PET-OMat-S (machine-learned potential) run on ordered NiSi0.25Ge0.75 (space group P21/m, #11) (remark: without LO-TO splitting) finished: maximum zone-center phonon frequency (no LO-TO splitting) = 367 1/cm
MACE-MPA-0 (machine-learned potential) run on LaBiRu2O6 (space group R3, #146) (remark: without LO-TO splitting) finished: maximum zone-center phonon frequency (no LO-TO splitting) = 474 1/cm
EAM (force field) run on Co3Pd2 (space group C2/m, #12) (remark: without LO-TO splitting) finished: maximum zone-center phonon frequency (no LO-TO splitting) = 244 1/cm
DFT (r2SCAN) run on α-LiAlO2, -1.5% uniaxial strain along [0001] (remark: without LO-TO splitting) finished: maximum zone-center phonon frequency (no LO-TO splitting) = 734 1/cm
EAM (force field) run on γ′-Ni3Al (space group Pm-3m) (remark: without LO-TO splitting) finished: maximum zone-center phonon frequency (no LO-TO splitting) = 333 1/cm
DFT-PBEsol run on Na3AgS2 (space group Ibam, #72), +1% biaxial strain in the (001) plane, other dimensions held (remark: without LO-TO splitting) finished: maximum zone-center phonon frequency (no LO-TO splitting) = 314 1/cm
PET-OMat-S (machine-learned potential) run on AlGaNP (space group Pm), +1.5% shear strain between [001] and [100] (remark: without LO-TO splitting) finished: maximum zone-center phonon frequency (no LO-TO splitting) = 670 1/cm
MACE-MPA-0 (machine-learned potential) run on TiSnPt2S8 (space group C2/m, #12) (remark: without LO-TO splitting) finished: maximum zone-center phonon frequency (no LO-TO splitting) = 324 1/cm
PET-MAD-S 1.6 (machine-learned potential) run on ordered Hg0.5Zn0.5S (space group P63mc, #186) (remark: without LO-TO splitting) finished: maximum zone-center phonon frequency (no LO-TO splitting) = 322 1/cm
PBE+D3(BJ) run on 2H-SnS2 (space group P-3m1), at 6 GPa (remark: without LO-TO splitting) finished: maximum zone-center phonon frequency (no LO-TO splitting) = 343 1/cm [experiment: SnS2 (P-3m1) at ambient pressure: highest zone-centre phonon = 339 cm⁻¹ (single crystal, room-temperature far-infrared reflectivity)]
DFT-PBEsol run on Cd2SbTaAs4 (space group Pmm2, #25) (remark: without LO-TO splitting) finished: maximum zone-center phonon frequency (no LO-TO splitting) = 267 1/cm
PET-OMAD-S (machine-learned potential) run on K2WO4 (space group C2/m, #12), -0.8% biaxial strain in the (001) plane (remark: without LO-TO splitting) finished: maximum zone-center phonon frequency (no LO-TO splitting) = 918 1/cm [experiment: unstrained K2WO4 (C2/m): highest zone-centre phonon = 927 cm⁻¹ (powder, Raman spectroscopy)]
DFT (LDA) run on GaTe, two-dimensional crystal (remark: without LO-TO splitting) finished: maximum zone-center phonon frequency (no LO-TO splitting) = 295 1/cm
SevenNet-l3i5 (machine-learned potential) run on Pb2GaNbO6 (space group P4/mmm, #123) (remark: without LO-TO splitting) finished: maximum zone-center phonon frequency (no LO-TO splitting) = 698 1/cm
optB88-vdW run on zinc-blende FeN (space group F-43m, #216) (remark: without LO-TO splitting) finished: maximum zone-center phonon frequency (no LO-TO splitting) = 642 1/cm
PET-MAD-S 1.6 (machine-learned potential) run on In3AsSb2 (space group I-4m2, #119), +2.25% biaxial strain in the (001) plane, other dimensions held (remark: without LO-TO splitting) finished: maximum zone-center phonon frequency (no LO-TO splitting) = 186 1/cm
DFT-PBEsol run on 15R-SiC (space group R3m, #160), -1.2% biaxial strain in the (0001) plane (remark: without LO-TO splitting) finished: maximum zone-center phonon frequency (no LO-TO splitting) = 934 1/cm [experiment: unstrained SiC (15R, R3m): highest zone-centre phonon = 965 cm⁻¹ (Raman)]
DFT-PBE run on ordered Sn0.25Si0.75C (space group P3m1, #156), +2.25% biaxial strain in the (0001) plane (remark: without LO-TO splitting) finished: maximum zone-center phonon frequency (no LO-TO splitting) = 856 1/cm
DFT-PBEsol run on CsPbCl3 (space group R3m), +1% biaxial strain in the (0001) plane, other dimensions held (remark: without LO-TO splitting) finished: maximum zone-center phonon frequency (no LO-TO splitting) = 125 1/cm
r2SCAN+D3(BJ) run on HgBr2 (space group P42/nmc, #137), -3% biaxial strain in the (001) plane, other dimensions held (remark: without LO-TO splitting) finished: maximum zone-center phonon frequency (no LO-TO splitting) = 179 1/cm
DFT-PBEsol run on CdAg (space group Pm-3m, #221) (remark: without LO-TO splitting) finished: maximum zone-center phonon frequency (no LO-TO splitting) = 138 1/cm
PET-OMat-S (machine-learned potential) run on ordered Cd1.5Zn1.5P2 (space group P-42m, #111) (remark: without LO-TO splitting) finished: maximum zone-center phonon frequency (no LO-TO splitting) = 291 1/cm
PET-OMat-S+D3(BJ) (machine-learned potential) run on ordered In0.25Ga0.75Se0.75S0.25 (space group P3m1, #156), +2% biaxial strain in the (0001) plane, other dimensions held (remark: without LO-TO splitting) finished: maximum zone-center phonon frequency (no LO-TO splitting) = 298 1/cm
DFT-PBEsol run on ordered Mg0.75Cd0.25 (space group Pm-3m, #221) (remark: without LO-TO splitting) finished: maximum zone-center phonon frequency (no LO-TO splitting) = 253 1/cm